| compound | symmetry | method | volume [Å³ per atom] | observed |
|---|---|---|---|---|
| SrMoO4 | I41/amd | DFT (r2SCAN) | 17 | SrMoO4 (I41/a): volume = 14.55 Å³/atom (diffraction) |
| ScCsI₃ | P6₃/mmc | r2SCAN+rVV10 | 39 | - |